LiCuVO4 (Imma)
functional: HSEsol
εs: 12.3
observed: static permittivity 7.4 (single crystal, along a, 2 K, linear background of quasi-static polarisation loops)

orthorhombic CsPbBr₃
functional: BLYP
εs: 75.6
observed: static permittivity 20.5 (MHz dielectric measurement)

BaNd2CuO5 (P4/mbm)
functional: r2SCAN+D3, with HSE06's ε∞
εs: 19.6
observed: static permittivity 17.6 (ceramic, microwave frequency (GHz))

ilmenite NiTiO₃
functional: r2SCAN, with HSE06's ε∞
εs: 19.0
observed: static permittivity 14.83 (powder, 0 K, capacitance at 1 kHz)

double perovskite Ba₂GdNbO₆ (I4/m)
functional: HSEsol
εs: 44.6
observed: static permittivity 40 (Hakki-Coleman resonator)

chalcostibite CuSbS₂ (Pnma)
functional: PBE+D3
εs: 28.9
observed: static permittivity 100 (295 K, at 10 GHz, along chain axis)

BaZnF₄ (Cmc2₁)
functional: PBEsol
εs: 13.4

LiI (Fm3̄m)
functional: r2SCAN0
εs: 19.1
observed: static permittivity 16.85

Ca2AlTaO6 (P21/c)
functional: HSE06+D3
εs: 19.4
observed: Ca(Al0.5Ta0.5)O3 (alloy, perovskite, P21/c): static permittivity 20 (ceramic, microwave frequency)

LiGdF4 (I41/a)
functional: PBE0
εs: 8.0

calcite CaCO3 (R-3c)
functional: revPBE+D3
εs: 8.8
observed: static permittivity 8 (calcite)

hexagonal perovskite Ba₅Nb₄O₁₅
functional: r2SCAN+rVV10
εs: 54.5
observed: static permittivity 39 (powder, microwave resonator)

cubic BAs
functional: r2SCAN
εs: 9.4

Ba2TiGe2O8 (Cmm2)
functional: r2SCAN
εs: 21.2

yttrium gallium garnet (Y₃Ga₅O₁₂)
functional: HSE06+D3
εs: 11.9
observed: static permittivity 11.56 (microwave dielectric ceramic)

NaCl-type BaSe
functional: HSE06+D3
εs: 11.5
observed: static permittivity 10.7

m-GaTe
functional: PBE
εs: 10.3
observed: static permittivity 9.66 (monoclinic, in the basal plane)

dolomite CaMg(CO3)2 (R-3)
functional: HSE06+D3
εs: 7.3
observed: static permittivity 6.8 (dolomite, at GHz frequency)

monoclinic Na₃AlF₆
functional: r2SCAN
εs: 6.1
observed: static permittivity 6 (bulk value)

Ba3ZnSb2O9 (P63/mmc)
functional: r2SCAN0
εs: 18.1
observed: static permittivity 13 (ceramic, at 7.7 GHz)

B₄C (Cm)
functional: B3LYP
εs: 7.2
observed: B4C (rhombohedral, R-3m): static permittivity 10

Dy₃Ga₅O₁₂ garnet
functional: revPBE
εs: 15.3
observed: static permittivity 12.15 (ceramic, at 14.6 GHz)

corundum-type Mg₄Ta₂O₉ (P3̄c1)
functional: PBE
εs: 13.3
observed: static permittivity 11.5 (ceramic, at microwave frequency)

MgTe2O5 (Pbcn)
functional: r2SCANh
εs: 14.2
observed: static permittivity 10.5 (ceramic, at 5.3 GHz)

hardystonite (Ca₂ZnSi₂O₇)
functional: LDA
εs: 11.0
observed: static permittivity 11 (polycrystal, microwave measurement)

huebnerite MnWO₄
functional: r2SCAN+U, with HSE06's ε∞
εs: 15.1
observed: static permittivity 14.3 (298 K, component 22, at 5 to 500 kHz)

t-Se
functional: revPBE
remark: it relaxed far from the starting structure
εs: 3.1
observed: static permittivity 8.5 (trigonal)

cubic BaZrO3 (Pm-3m)
functional: PBE+D3
εs: 68.7
observed: static permittivity 40 (ceramic, at 7 GHz)

fluorite CdF₂ (Fm3̄m)
functional: HSEsol
εs: 8.1
observed: static permittivity 8 (cubic fluorite, radio-frequency impedance)

Ca3Ga3TaSi2O14 (P321)
functional: HSE06+D3
εs: 24.0
observed: static permittivity 18.2 (langasite structure, ordered, single crystal, along a, 298 K, component 11)

chalcopyrite AgGaS₂
functional: PBE0
εs: 8.4
observed: static permittivity 8.41 (average over crystal directions)

baryte (BaSO₄)
functional: revPBE+D3
εs: 13.2
observed: static permittivity 12.6 (barite, single crystal, principal axis 2)